DFT results

With r2SCAN, we obtain for ScSnSbO6 [Cmmm] (temperature: 300) a phonon thermal conductivity along the c axis at 300 K from r2SCAN Boltzmann transport calculations of 42.57 W m⁻¹ K⁻¹.

Calculations on PbGeO3 [Cmc21] (temperature: 300) with r2SCAN yield a phonon thermal conductivity along the c axis at 300 K from r2SCAN Boltzmann transport calculations of 1.65 W m⁻¹ K⁻¹.

With r2SCAN, we obtain for RbWSbO6 [P4122] (temperature: 300) a phonon thermal conductivity along the c axis at 300 K from r2SCAN Boltzmann transport calculations of 2.18 W m⁻¹ K⁻¹.

With r2SCAN, we obtain for AlN [P42/mnm] (temperature: 300, grain: 20) a phonon thermal conductivity along the c axis at 300 K from r2SCAN Boltzmann transport calculations of 320.70 W m⁻¹ K⁻¹. In the lab, AlN (P63mc) shows a thermal conductivity of 170 W/(m K) (manufacturer's data).

Calculations on Na3CaCrRe3B8P16 [R3m] (temperature: 300) with r2SCAN yield a phonon thermal conductivity along the c axis at 300 K from r2SCAN Boltzmann transport calculations of 4.28 W m⁻¹ K⁻¹.

With r2SCAN+rVV10, we obtain for Tl2In10Sn3Te19 [C2] (temperature: 300) a phonon thermal conductivity along the c axis at 300 K from r2SCAN Boltzmann transport calculations of 0.24 W m⁻¹ K⁻¹.

Calculations on InGa3N4 [I-42m] (temperature: 300) with r2SCAN yield a phonon thermal conductivity along the c axis at 300 K from r2SCAN Boltzmann transport calculations of 81.87 W m⁻¹ K⁻¹. As measured, In0.25Ga0.75N (alloy, P63mc) has a thermal conductivity of 2.8 W/(m K) (film, 608 nm, 295 K, time-domain thermoreflectance).

With r2SCAN, we obtain for AlSi4C4N [R3m] (temperature: 300) a phonon thermal conductivity along the c axis at 300 K from r2SCAN Boltzmann transport calculations of 190.33 W m⁻¹ K⁻¹.

With r2SCAN, we obtain for tetragonal zircon BiVO4 (temperature: 300) a phonon thermal conductivity along the c axis at 300 K from r2SCAN Boltzmann transport calculations of 2.50 W m⁻¹ K⁻¹. In the lab, BiVO4 (C2/c) shows a thermal conductivity of 1.74 W/(m K) (polycrystal, 96% dense, 295 K, laser flash diffusivity with DSC heat capacity).

With r2SCAN, we obtain for ZnPt2O5 [Pnma] (temperature: 300) a phonon thermal conductivity along the c axis at 300 K from r2SCAN Boltzmann transport calculations of 3.93 W m⁻¹ K⁻¹.

With r2SCAN, we obtain for α-Al2O3 [R-3c] (temperature: 300, grain: 20) a phonon thermal conductivity along the c axis at 300 K from r2SCAN Boltzmann transport calculations of 38.73 W m⁻¹ K⁻¹. In experiments on Al2O3 (R-3c), the thermal conductivity is 40 W/(m K) (sapphire, single crystal, along c, 298 K).

Calculations on Cs2Si2Te5 [P213] (temperature: 300) with r2SCAN+rVV10 yield a phonon thermal conductivity along the c axis at 300 K from r2SCAN Boltzmann transport calculations of 0.20 W m⁻¹ K⁻¹.

With r2SCAN, we obtain for B2O3 [Imm2] (temperature: 300) a phonon thermal conductivity along the c axis at 300 K from r2SCAN Boltzmann transport calculations of 100.52 W m⁻¹ K⁻¹. In experiments on B2O3 (amorphous), the thermal conductivity is 0.52 W/(m K) (298 K, hot-wire).

With r2SCAN, we obtain for BePd2S3 [I-4m2] (temperature: 300) a phonon thermal conductivity along the c axis at 300 K from r2SCAN Boltzmann transport calculations of 20.26 W m⁻¹ K⁻¹ and an increase in κL from natural abundance to isotopically pure at 300 K in r2SCAN of 9.3 %.

With r2SCAN+rVV10, we obtain for CuAu-I ordered In0.5Ga0.5As (temperature: 300) a phonon thermal conductivity along the c axis at 300 K from r2SCAN Boltzmann transport calculations of 19.14 W m⁻¹ K⁻¹. In experiments on In0.5Ga0.5As (alloy, F-43m), the thermal conductivity is 0.05 W/(cm K) (polycrystal, lattice part, minimum of the alloy series).

Calculations on Ra2SiSb4 [I-42d] (temperature: 300) with r2SCAN yield a phonon thermal conductivity along the c axis at 300 K from r2SCAN Boltzmann transport calculations of 0.49 W m⁻¹ K⁻¹.

Calculations on BeGaBO4 [R3] (temperature: 300) with r2SCAN yield a phonon thermal conductivity along the c axis at 300 K from r2SCAN Boltzmann transport calculations of 27.13 W m⁻¹ K⁻¹ and a ratio of lattice thermal conductivity to coefficient of linear thermal expansion at 300 K (r2SCAN) of 8.64 MW/m.

With r2SCAN, we obtain for BaSrSn [F-43m] (temperature: 300) a phonon thermal conductivity along the c axis at 300 K from r2SCAN Boltzmann transport calculations of 2.15 W m⁻¹ K⁻¹.

With r2SCAN, we obtain for CuAu-ordered Ga0.5Al0.5N (temperature: 300) a phonon thermal conductivity along the c axis at 300 K from r2SCAN Boltzmann transport calculations of 118.61 W m⁻¹ K⁻¹ and an increase in κL from natural abundance to isotopically pure at 300 K in r2SCAN of 6.6 %.

Calculations on Tl2Ba2Mg11Sb2F34 [P-1] (temperature: 300) with r2SCAN yield a phonon thermal conductivity along the c axis at 300 K from r2SCAN Boltzmann transport calculations of 1.34 W m⁻¹ K⁻¹.

With r2SCAN, we obtain for ZnGeN2 [I-42d] (temperature: 300) a phonon thermal conductivity along the c axis at 300 K from r2SCAN Boltzmann transport calculations of 69.38 W m⁻¹ K⁻¹.

With r2SCAN, we obtain for Ti2Nb3Co4CuGe5 [I-4m2] (temperature: 300) a phonon thermal conductivity along the c axis at 300 K from r2SCAN Boltzmann transport calculations of 12.81 W m⁻¹ K⁻¹.

With r2SCAN, we obtain for CuGaGeTe4 [I-4] (temperature: 300) a phonon thermal conductivity along the c axis at 300 K from r2SCAN Boltzmann transport calculations of 5.67 W m⁻¹ K⁻¹.

Calculations on TmOI [P4/nmm] (temperature: 300) with r2SCAN+D4 yield a phonon thermal conductivity along the c axis at 300 K from r2SCAN Boltzmann transport calculations of 0.54 W m⁻¹ K⁻¹.

With r2SCAN, we obtain for Cu2GaAlO4 [R-3m] (temperature: 300) a phonon thermal conductivity along the c axis at 300 K from r2SCAN Boltzmann transport calculations of 63.66 W m⁻¹ K⁻¹.

Calculations on PbPd3O8 [Pm] (temperature: 300) with r2SCAN yield a phonon thermal conductivity along the c axis at 300 K from r2SCAN Boltzmann transport calculations of 9.61 W m⁻¹ K⁻¹.

Calculations on MgGa2GeN4 [Pmn21] (temperature: 300, grain: 20) with r2SCAN yield a phonon thermal conductivity along the c axis at 300 K from r2SCAN Boltzmann transport calculations of 97.84 W m⁻¹ K⁻¹.

With r2SCAN+rVV10, we obtain for TaW2ReS8 [Pmmn] (temperature: 300) a phonon thermal conductivity along the c axis at 300 K from r2SCAN Boltzmann transport calculations of 109.35 W m⁻¹ K⁻¹ and an increase in lattice thermal conductivity on isotopic purification at 300 K (dispersion-corrected r2SCAN) of 12.6 %.

Calculations on ScAsO4 [Cmmm] (temperature: 300) with r2SCAN yield a phonon thermal conductivity along the c axis at 300 K from r2SCAN Boltzmann transport calculations of 31.61 W m⁻¹ K⁻¹.

With r2SCAN, we obtain for cubic YOF [F-43m] (temperature: 300, grain: 20) a phonon thermal conductivity along the c axis at 300 K from r2SCAN Boltzmann transport calculations of 13.74 W m⁻¹ K⁻¹.

With r2SCAN, we obtain for Zn15In2P12 [C2/c] (temperature: 300) a phonon thermal conductivity along the c axis at 300 K from r2SCAN Boltzmann transport calculations of 0.50 W m⁻¹ K⁻¹.

Calculations on Tl2AlTi(AsO4)3 [P213] (temperature: 300) with r2SCAN yield a phonon thermal conductivity along the c axis at 300 K from r2SCAN Boltzmann transport calculations of 1.18 W m⁻¹ K⁻¹.